First-principles data

PET-OMat-S+D3(BJ) (machine-learned potential) run on trigonal SnSSe (P3m1), substitutional chlorine on the sulfur site (site 1 of 2), 1 out of 8 finished: substitution energy = -0.5 eV
DFT-PBEsol run on Ruddlesden-Popper barium orthostannate finished: volume = 16 Å³ per atom [experiment: volume 16.17 Å³/atom (diffraction)]
optB88-vdW run on hexagonal PtCu (P6̄m2) finished: mean Fermi velocity = 7.431 10⁵ m/s
HSEsol run on Hf2TiS3Se3 (P3m1) finished: computed widest gap near the Fermi level = 0.283 eV, computed gap between filled and empty levels = 0.283 eV
HSE06@PBE run on (010)-oriented monoclinic GeSi₂N₄ surface (P2₁/m), film thickness 5.9 Å finished: electron affinity = 4.1 eV
revPBE+D3(BJ) run on (101̄0)-oriented WZ gallium(III) arsenide surface, film thickness 13.7 Å finished: ionization potential = 4.7 eV [experiment: GaAs (phase not stated): ionisation energy 5.47 eV (photothreshold)]
r2SCAN+D3(BJ) run on 10H-lead(II) iodide, two-dimensional structure, 1 ML finished: mean distance to the nearest neighbour = 3.246 Å, height between the outermost atoms = 3.765 Å, lattice constant a = 4.581 Å
DFT (LDA) run on GST124, neutral vacancy on the antimony sublattice (site 1 of 2) in a sheet, 28-atom supercell (remark: doubtful) finished: work function = 5.2 eV
DFT-PBEsol run on monoclinic ordered CdAs₀.₅P₁.₅ (C2) (remark: doubtful) finished: mean electronic relative permittivity = 12.68, long-wavelength refractive index (mean over directions) = 3.561
RPBE run on tetrataenite (NiFe), (101) surface plane, film thickness 6.1 Å finished: net magnetic moment = 1.7 μB per atom
DFT-PBEsol run on wurtzite aluminium phosphide, substitutional magnesium on the aluminum site, 1 out of 18 finished: substitution energy = 1.2 eV
DFT-PBEsol run on (100)-oriented tetragonal Zr₂N surface (P4₂/mnm), film thickness 5.4 Å finished: density of states within about 0.2 eV of the Fermi level = 1.298 states/eV per atom
PBE+D3(BJ) run on rhombohedral Sn₃Se₅S (R3) finished: mean electron effective mass = 0.28 electron masses
DFT-PBEsol run on (100)-oriented orthorhombic ordered CdSe₀.₅Te₀.₅ surface (Pmn2₁), film thickness 4.4 Å finished: ionization potential = 5.7 eV
PET-MAD-S 1.6 (machine-learned potential) run on tetragonal ordered Sn₀.₂₅Si₀.₂₅Ge₀.₅ (P4̄m2), neutral vacancy on the silicon sublattice, 32-atom supercell, referenced to the pure elements finished: formation energy = 2.3 eV
DFT-r2SCAN run on (001)-oriented orthorhombic barium iodide surface (Pnma), film thickness 15.9 Å (remark: doubtful: it includes the strain energy of another functional's geometry) finished: surface energy = 0.2 J/m²